formula, space group, case, theory, remark, result, expt.
MoCu3, Pm-3m, -, DFT-HSE06, not the ground state, density of states within about 0.2 eV of the Fermi level 0.496 states/eV per atom; spin polarisation near the Fermi level -85.47 %; largest spin moment on one atom 2.205 μB, -
CdHgZn2Te2Se2, Cm, -, Stillinger-Weber (force field), -, shear modulus (Hill average) 23.12 GPa; Young's modulus (Hill average) 60.75 GPa; highest zone-centre vibration of the computed cell 298.2 cm⁻¹; energy of mixing from CdHgZn2Te4 and CdHgZn2Se4 in the Cm structure 9.949 meV/atom; Poisson's ratio (Hill average) 0.314; longitudinal speed of sound in a polycrystal 3.668 km/s, -
MnFe2Al3, "Cmmm, orthorhombic", -, DFT-r2SCAN, -, density of states within about 0.4 eV of the Fermi level 0.422 states/eV per atom; highest zone-centre vibration of the computed cell 376.7 cm⁻¹; largest spin moment on one atom 3.158 μB, -
PdCu2, "Fd-3m, cubic", -, PET-OMat-S (machine-learned potential), -, energy of formation -0.07 eV/atom, -
Sr2PbSnO6, "P21/c, monoclinic", at 4 GPa, DFT-HSE06, -, computed band gap 2.59 eV, -
ordered PbZr0.5Ti0.5O3, "Cm, monoclinic", "-4.5% biaxial strain in the (010) plane, other dimensions held", HISS, -, lowest optical phonon at the zone centre (negative if imaginary) 30.99 cm⁻¹, -
Cu2AgVTe4, P-42m, -, DFT-r2SCAN, doubtful: the cell and its end members may not have kept one structure, energy of mixing from Cu3VTe4 and Ag3VTe4 in the P-43m structure -5.285 meV/atom, -
Sc2In2Al3N7, "R3m, rhombohedral", -, DFT-HSE06, -, computed band gap 2.02 eV, -
ZnAlPSe, "R3m, rhombohedral", "+2.4% biaxial strain in the (0001) plane, other dimensions held", DFT-HSE06, -, computed smallest direct gap 2.828 eV, -
SrSi2, "P63/mmc, hexagonal", -, DFT-r2SCAN, -, "density of states within about 0.2 eV of the Fermi level 0.253 states/eV per atom; Drude plasma energy (mean over directions) 4.173 eV; Drude plasma energy (in the basal plane) 4.349 eV; resistivity times mean free path, ρλ (mean over directions) 22.50 10⁻¹⁶ Ω m²; resistivity times mean free path, ρλ (in the basal plane) 21.09 10⁻¹⁶ Ω m²; resistivity times mean free path, ρλ (along c) 25.95 10⁻¹⁶ Ω m²", -
AgHg2InTe4, "I-42m, tetragonal", -, DFT-r2SCAN, -, volume 34.8 Å³/atom, -
delafossite LaCuO2, "R-3m, rhombohedral", -, DFT-PBEsol, -, volume 17.7 Å³/atom, volume 18.10 Å³/atom (diffraction)
Nb4Ti2Mo3, "P-3m1, trigonal", -, DFT-HSE06, doubtful: it includes the strain energy of another functional's geometry, energy of formation -0.02 eV/atom, -
Si6MoWCo4, I4/mmm, -, DFT-r2SCAN, -, density 8.175 g/cm³; mean distance to the nearest neighbour 2.439 Å; lattice constant a 4.052 Å; lattice constant c 16.92 Å; mean distance from the Si site to its first shell of neighbours 2.610 Å, -
YAu3B2, "P6/mmm, hexagonal", on the lattice of YIr3B2, DFT-PBEsol, -, "resistivity times mean free path, ρλ (along c) 7.246 10⁻¹⁶ Ω m²", -
ScInS2, P63/mmc, -, HSE03, -, computed band gap 0.79 eV, -